| Crystal | Space group | System | expt. | Method | Remark | Result |
|---|---|---|---|---|---|---|
| Al5Ni2 | C2/m | (100) facet, 13.3-Å-thick slab | - | r2SCAN meta-GGA | doubtful: it includes the strain energy of another functional's geometry | surface energy 1.20 J/m2 |
| NiCo2V3Si3 | P3m1 | - | - | r2SCAN meta-GGA | - | density of states within about 0.4 eV of the Fermi level 0.403 states/eV per atom; spin polarisation near the Fermi level 45.98 %; largest spin moment on one atom 0.839 μB |
| ordered Hf0.5Zr0.5N | R-3m | (10-10) facet, 4.6-Å-thick slab | - | DFT (PBEsol) | - | work function 3.88 eV |
| zinc-blende ZnS | F-43m | (110) surface, 9.5 Å film | ionisation energy 7.5 eV ((110) face, photoemission) | r2SCAN+rVV10 | - | ionization potential 6.29 eV |
| brucite (H2MgO2) | - | 2D form, 1 monolayer | - | HSE06@PBE | - | ionization potential 5.92 eV |
| SiAl2 | P-3m1 | (10-10) facet, 12.3-Å-thick slab | - | MACE-MPA-0 (machine-learned potential) | - | surface energy 0.75 J/m2 |
| SnSi3 | P3m1 | - | - | DFT-LDA | doubtful: it includes the strain energy of another functional's geometry | formation energy 0.14 eV/atom |
| MoSeTe | P-3m1 | S substituting for Se, 1 in 8 | - | PBE+D3(BJ) | - | lattice constant a 3.377 Å; lattice constant c 13.20 Å; mean distance from the doped site to its 3 nearest neighbours 2.415 Å; change in volume per atom -0.691 % |
| NiAu | C2/m | (001) surface, 17.1 Å film | - | vdW-DF-C09 | - | density of states within about 0.2 eV of the Fermi level 1.277 states/eV per atom; spin polarisation near the Fermi level -61.74 %; largest spin moment on one atom 0.524 μB |
| NiAgCaP2 | I-4m2 | (100) facet, 8.1-Å-thick slab | - | DFT (PBE) | - | density of states within about 0.2 eV of the Fermi level 0.270 states/eV per atom |
| WCu2S2Se2 | Fmm2 | 2D form, 2-layer | - | rev-vdW-DF2 | doubtful: differences from other cells or methods may come from unequal k-meshes, smearings or other settings | electron effective mass 0.90 m_e |
| Hf5ZrN4 | Pm | - | - | r2SCAN meta-GGA | - | density of states within about 0.4 eV of the Fermi level 0.310 states/eV per atom; energy of mixing from Hf3N2 and Zr3N2 in the R-3m structure 0.274 meV/atom |